DFT results

compound & symmetry & case & functional & result & observed \\
\hline
La₂Ni₄ZnGe₃ & P4̄m2 & - & r2SCAN & G-modulus 38 GPa; E-modulus 103 GPa & - \\
HfO2 & Pbcn & (010) surface & r2SCAN & surface energy σ 1.5 J m⁻² & - \\
antiperovskite Cr₃GaN & - & no spin & r2SCAN & mass per unit volume 7.29 g cm⁻³; crystal binding energy relative to isolated atoms 3.73 eV/atom; density of states at the Fermi level 0.991 per eV per atom & - \\
Cs₂SiCl₆(111) surface & Fm3̄m & - & the study of adsorption in HSE06 (starting from r²SCAN+rVV10's structures) & HSE06 adsorption energy of CO -0.06 eV & - \\
PbSi₇N₁₀ & Pc & - & r2SCAN & B0 171 GPa & - \\
Mg₂HgTe₃ & Cc & - & DD-RSH-CAM with spin-orbit coupling & calculated DD-RSH-CAM minimum direct gap minus fundamental gap 0.00 eV & - \\
HfCoGe & Pnma & - & r2SCAN & elongation of the crystal's equilibrium form 1.05; equilibrium morphology flatness 1.058; fraction of the Wulff shape covered by the predominant {hkl} family 24 %; weighted surface energy γ̄ (Wulff shape) 2.00 J m⁻²; nanoparticle formation energy (size 5 nm) -0.392 eV/atom; sphericity of the Wulff shape 0.95 & - \\
CaY2S2F4 & I4/mmm & - & r²SCAN+U, scaled to measurement & r2SCAN+U-derived photon energy of Mn(II) emission 2.48 eV & - \\
Ca₈La & I4/mmm & - & r2SCAN & maximum local magnetic moment 0.79 Bohr magnetons; saturation magnetisation μ_0M_s 0.00 T; absolute value of the spin polarization at EF 0.00 %; energy of the lowest non-ferromagnetic order relative to the ferromagnetic state -26 meV per magnetic atom & - \\
Sr₅Al₃F₁₉ & I4/m & - & r2SCAN & formation energy from the elements -4.1 eV/atom & - \\
MnPt₄Cu₃ & I4/mmm & - & r2SCAN & G-modulus 74 GPa; E-modulus 198 GPa & - \\
β-NaVO₃ & Pnma & - & HSE06 & calculated electronic band gap 4.7 eV & NaVO3 (C2/c): band gap = 3.1 eV (powder, 295 K, diffuse reflectance) \\